DFT results

At the HSE12s level, HfTl2Ga (Fmmm, #69) shows a DOS near EF (about ±0.4 eV) of 0.314 states/eV per atom. At the hybrid DFT (HSE06) level, a SrOs2O6(10-11) slab (P-31m, #162) (6.8 Å thick film) shows a conduction band minimum below the vacuum level of 3.90 eV. At the hybrid DFT (HSE06) level, BaMgCu2 (P6_3/mmc, #194) shows a theoretical Eg of 0.00 eV. According to DFT-PBEsol, a V_Ge⁰ center in NaGeCl3 (R3c, #161) (30-site supercell) has a theoretical widest DOS gap near the Fermi level EF of 2.086 eV and a theoretical HOMO-LUMO gap of 0.767 eV. According to DFT (r2SCAN), the (11-20) surface of Mg2HgZnTe4 (P3m1) (11.2 Å film) has an ionization energy of 5.57 eV. According to PET-OMat-S (machine-learned potential), InGa3As2Sb2 (Cm, #8) has a ΔHf of -0.18 eV/atom. According to DFT-PBEsol, Ir substituting for Si in Ni2SiO4 (Fd-3m) (1 in 4) (remark: doubtful) has an energy of substitution of 7.79 eV. At the DFT-PBEsol level, Pb substituting for Sc in Sc2ZnO4 (Fd-3m) (1 in 8) (remark: doubtful) shows a total magnetic moment per cell of 0.246 μB and a largest local spin magnetic moment μ_spin of 0.046 μB. According to HSEsol, the (11-20) surface of FrOsF6 (R-3) (12.1 Å film) has a net magnetization of 0.38 μB/atom. According to PET-OMat-S (machine-learned potential), NiAgCu2Al6 (P3m1) has a C44 of 47.73 GPa, an isotropic Poisson ratio (VRH) of 0.288, a longitudinal acoustic velocity (polycrystalline average) of 5.932 km s⁻¹, an isotropic aggregate VS of 3.235 km s⁻¹ and a Debye characteristic temperature from elastic data of 432.9 K. According to PET-MAD-S 1.6 (machine-learned potential), a vanadium atom occupying an In lattice site in Cu3Au-type Pt3In (site fraction 1/8) has an energy of substitution of -0.55 eV. According to r²SCAN+SOC, a WB2(11-20) slab (R-3m, #166) (4.5 Å thick film) has a work function Φ of 5.03 eV. At the hybrid DFT (HSE06) level, an Al_i⁰ center in TlMnAlF6 (P312, #149) (27 atoms per supercell, pure elements as reference) shows a ΔEf of 2.52 eV. According to DFT (r2SCAN), a thin (10-11)-oriented layer of FeSn (around 8 angstroms thick, outermost tin swapped out for lead) has a net magnetization of 1.33 μB/atom. According to HISS, In2GaAlTe4 (C2, #5) has a theoretical minimum direct band gap of 1.272 eV and a mh* (harmonic average over directions) of 0.685 m_0. According to r²SCAN+SOC, an AuCu2Zn(110) slab (Pmmm, #47) (4.4 Å thick film) (remark: doubtful) has a work function Φ of 4.72 eV. When undoped Sr2SnO4 (Cmce) is measured, the optical gap is 4.6 eV (roughly, at an unstated temperature, by optical absorption). At the DFT-PBEsol level, a Ta_Sn center in Sr2SnO4 (Cmce, #64) (site fraction 1/4) shows a theoretical widest DOS gap near the Fermi level EF of 3.006 eV and a theoretical HOMO-LUMO gap of 0.000 eV. At the DFT-PBEsol level, a H_i⁰ center in CoNi3Ge2Si2 (Amm2, #38) (32-site supercell) shows a DOS near EF (about ±0.4 eV) of 0.236 states/eV per atom. According to BEEF-vdW, a V_O⁰ center (site 2 of 3) in Sr3Mn2O7 (I4/mmm, #139) (48-site supercell) (remark: not the ground state) has a theoretical HOMO-LUMO gap of 0.000 eV. According to vdW-DF3-opt2, a Pb_Ga center in ordered LaGa0.5Al2.5 (Amm2, #38) (site fraction 1/4) has a DOS near EF (about ±0.4 eV) of 0.332 states/eV per atom. At the hybrid DFT (HSE06) level, YCu2As2 (P-3m1, #164) shows a DOS near EF (about ±0.2 eV) of 0.358 states/eV per atom. According to r²SCAN+SOC, BaGaAl (P3m1, #156) has a DOS near EF (about ±0.4 eV) of 0.575 states/eV per atom. In experiments on RbAuI4O12 (C2), the band gap is 2.5 eV. According to hybrid DFT (HSE06), RbAuI4O12 (C2, #5) has a theoretical widest DOS gap near the Fermi level EF of 3.712 eV and a theoretical HOMO-LUMO gap of 3.712 eV. According to LDA+U, a Rb2VF2Cl4(110) slab (C2/m, #12) (16.8 Å thick film) (remark: doubtful: it includes the strain energy of another functional's geometry) has a surface energy γ of 0.13 J m-2.